r2SCAN+rVV10 gives Co_Ni in Hf3NiSi3 in C2/m (1 out of 6) a density of states N(E) averaged over approximately E_F ± 0.4 eV of 0.430 states/eV per atom.
DFT (LDA) gives Rb4ZnCdPbSn in Cm a calculated energy band gap of 0.21 eV.
PET-MAD-S 1.6 (machine-learned potential) gives LaRu2GeSi in I4mm a polycrystalline shear modulus in the Voigt-Reuss-Hill approximation of 43.64 GPa, an aggregate Young's modulus Y (VRH) of 113.3 GPa, an elastic stiffness c11 of 178.0 GPa, an elastic stiffness c12 of 93.63 GPa, an elastic stiffness c13 of 71.20 GPa and an elastic stiffness c33 of 90.09 GPa.
DFT-PBEsol predicts that a slab cut parallel to the (001) plane of SrMgZn (≈8-Å-thick layer with the outermost Sr substituted by Eu, indices in the ordered crystal's lattice basis) has a calculated energy band gap of 0.00 eV.
DFT (LDA) gives a TiV3(100) slab in P4/nmm (film thickness 8.9 Å) (remark: doubtful: it includes the strain energy of another functional's geometry) a surface energy of 2.52 J m⁻².
r2SCAN-L gives Cd7ZnSe5Te3 in P3m1 a calculated width of the largest electronic gap close to E_F of 0.424 eV and a calculated energy of the lowest unoccupied state relative to the highest occupied state of 0.424 eV.
DFT-PBEsol predicts that Cd3Zn2Te5 in Cm has a calculated width of the largest electronic gap close to E_F of 0.683 eV and a calculated energy of the lowest unoccupied state relative to the highest occupied state of 0.683 eV. Experimentally, Zn0.40Cd0.60Te (alloy, F-43m) has a band gap of 1.84 eV (film, 4.5 K, exciton photoluminescence plus binding energy).
DFT (r2SCAN) predicts that Al_Ga in BaMnGa3 in P4/mmm (1 out of 18) (remark: doubtful: the k-mesh, or the interpolation on it, may be too coarse) has an a of 4.833 Å and a lattice parameter c of 4.820 Å.